KCoAsO4 (R-3): calculated and measured properties

Net moment: measured: 0.3143 μB (saturation moment per atom, powder, in a saturating field, 2 K, SQUID magnetisation) | calculated: r2SCAN+U 0 μB/atom; PBE+U 0.429 μB/atom; DFT-r2SCAN 0 μB/atom; r2SCAN+U+rVV10 0 μB/atom
Lattice constant a: measured: 5.04 Å (295 K, powder XRD) | calculated: PBE+U 5.109 Å
Lattice constant c: measured: 28.764 Å (295 K, powder XRD) | calculated: PBE+U 29.05 Å